Simulation summary

CHGNet 0.3.0 (machine-learned potential) gives NbTa2O6 in P-3m1 (+2.4% biaxial strain in the (0001) plane) a lowest zone-centre optic mode frequency (negative when imaginary) of 58.02 1/cm.
vdW-DF-cx predicts that AuCu3-type In<sub>3</sub>Y has an average volume per atom of 24 Å^3/atom. In experiments on it, the volume is 24.33 Å³/atom (diffraction).
PET-OMat-S+D3(BJ) (machine-learned potential) gives MoWO<sub>4</sub> in P-6m2 ((0001) plane strained biaxially by -3%) an average volume per atom of 11 Å^3/atom.
PBE predicts that cubic BaSnO3 in Pm-3m (-1.5% uniaxial strain along [001]) has an average volume per atom of 15 Å^3/atom. When unstrained BaSnO3 (Pm-3m) is measured, the volume is 13.87 Å³/atom (diffraction).
PBEsol gives SnTiPb<sub>2</sub>O<sub>6</sub> in Pmm2 a directionally averaged hole effective mass (harmonic mean) of 0.562 m0.
PET-OMat-S (machine-learned potential) gives HfWN2 in P-6 a Voigt–Reuss–Hill shear modulus of 146.9 GPa, a Hill-averaged Young's modulus of 376.2 GPa, an elastic stiffness coefficient c<sub>11</sub> of 454.4 GPa, an elastic stiffness coefficient c<sub>12</sub> of 228.4 GPa, an elastic stiffness coefficient c<sub>13</sub> of 158.2 GPa and an elastic stiffness coefficient c<sub>33</sub> of 574.2 GPa.
LDA (VWN) predicts that NiSr<sub>2</sub>TeO<sub>6</sub> in I4/m (remark: not the ground state) has a maximum atom-resolved spin moment of 1.524 μ_B.
r²SCAN+D3(BJ) predicts that trigonal selenium ([1-100]–[0001] shear strain: +4.5%) (remark: doubtful: it relaxed to a cell whose proportions differ from the given one's by over 8%) has a m<sub>e</sub>* of 0.22 m0.
PBEsol gives a two-dimensional (2D) nanosheet of germanium selenide (uniaxial strain ε<sub>yy</sub> = +0.8%, y in-plane and ⊥ shortest lattice vector) (remark: doubtful: the k-points may have missed a band edge, or a crossing of bands) a m<sub>e</sub>* of 0.31 m0.
MACE-MPA-0 (machine-learned potential) predicts that beta-nickel monoaluminide ((001) plane strained biaxially by -1%) has a lowest zone-centre optic mode frequency (negative when imaginary) of 277.6 1/cm.
PBEsol predicts that a two-dimensional (2D) nanosheet of Bi<sub>2</sub>MgSe<sub>4</sub> (with the lattice vectors of MgIn<sub>2</sub>Se<sub>4</sub>) has a theoretical bandgap of 0.4 eV.
PBEsol gives 15R-silicon carbide ([0001]–[11-20] shear strain: +0.75%) a theoretical direct gap E<sub>g</sub>,dir of 3.119 eV. In the lab, unstrained SiC (3C, F-43m) shows a smallest direct gap of 5.8 eV (X5v-X1c critical point transition, assigned with band calculation, reflectivity).